Calculated properties

r²SCAN predicts that a neutral O monovacancy (next to 3 Mg and 3 Zn) in ordered Mg0.6Zn0.4O in C2/m (supercell size: 30 atoms) has a calculated largest energy gap near the Fermi level of 2.805 eV and a calculated electronic gap between occupied and empty levels of 2.805 eV.

PW91 gives rock-salt CaTe in Fm-3m a calculated largest energy gap near the Fermi level of 1.733 eV and a calculated electronic gap between occupied and empty levels of 1.733 eV. When it is measured, the optical gap is 4.1 eV.